KInCu2O4 (space group Amm2)
functional: DFT-PBEsol
cell parameter a: 3.843 Å
b lattice parameter: 3.336 Å
lattice constant c: 16.00 Å
ρ: 5.586 g cm⁻³
⟨d_NN⟩: 1.977 Å

Ti4Co5Ni (space group P4/mmm, no. 123), +2.4% uniaxial strain along [100]
functional: DFT-PBE
lattice constant c: 13.94 Å
ρ: 7.161 g cm⁻³
⟨d_NN⟩: 2.522 Å
shortest center-to-vertex distance in the Co coordination polyhedron: 2.476 Å
maximum first-shell Co–neighbour separation r_max: 3.074 Å
mean lateral strain ε_lat: -1.473 %

WP (space group P-6m2)
functional: DFT-PBE
mean atomic volume: 14.7 Å³ per atom
experiment: WP (Pnma): volume = 14.39 Å³/atom (diffraction)

ordered Sc0.5Al0.5N (space group P-3m1, no. 164), -0.75% biaxial strain in the (0001) plane
functional: DFT-PBEsol
frequency of the lowest Γ-point optical mode (negative values denote imaginary frequencies): 127.0 1/cm

Ru2Co3Si10 (space group I4/mmm, no. 139)
functional: DFT (LDA)
mean atomic volume: 13.2 Å³ per atom

Hf2CN (space group P4/mmm), +1% biaxial strain in the (100) plane
functional: DFT-PBE
mean atomic volume: 12.3 Å³ per atom

Lu2Ru3Fe3Si4 (space group P2/m, no. 10)
functional: vdW-DF-cx
electronic density of states near the Fermi level (within about 0.4 eV): 0.784 states/eV per atom
spin polarization near the Fermi level: -33.69 %
maximum site-projected spin moment: 1.428 Bohr magnetons

KYCu10 (space group P6/mmm, no. 191)
functional: DFT-PBEsol
electronic density of states near the Fermi level (within about 0.4 eV): 0.409 states/eV per atom

HfZrSi2O8 (space group I-4m2, no. 119), -4.5% biaxial strain in the (001) plane
functional: DFT-PBEsol
remark: doubtful
strain energy per atom: 62.69 meV/atom

Sr2FeBiO6 (space group Fm-3m, no. 225)
functional: DFT-PBEsol
remark: not the ground state; doubtful
electronic density of states near the Fermi level (within about 0.2 eV): 0.236 states/eV per atom
spin polarization near the Fermi level: -82.45 %

CsPb4As3 (space group P4/mmm, no. 123)
functional: DFT (LDA)
ρ: 7.809 g cm⁻³
⟨d_NN⟩: 3.081 Å
cell parameter a: 5.006 Å
lattice constant c: 10.07 Å
average Pb-site bond length (8 nearest neighbors): 3.261 Å

zeta-Nb2O5, -1.5% uniaxial strain along [100], other dimensions held
functional: DFT-PBE
electron effective mass m*: 1.21 m₀
experiment: unstrained Nb2O5 (phase not stated): electron mass = 3 m_e (density-of-states)

zinc-blende HfC (space group F-43m, no. 216), at 12 GPa
functional: DFT (LDA)
mean atomic volume: 14.3 Å³ per atom

CaZnCl4, sheet
functional: DFT-HSE06
computed direct band gap: 5.956 eV

Rb2VPAs (space group Immm, no. 71)
functional: SevenNet-0 (machine-learned potential)
mean atomic volume: 27.0 Å³ per atom

HfSSe (space group P3m1, no. 156)
functional: rev-vdW-DF2
frequency of the lowest Γ-point optical mode (negative values denote imaginary frequencies): 99.43 1/cm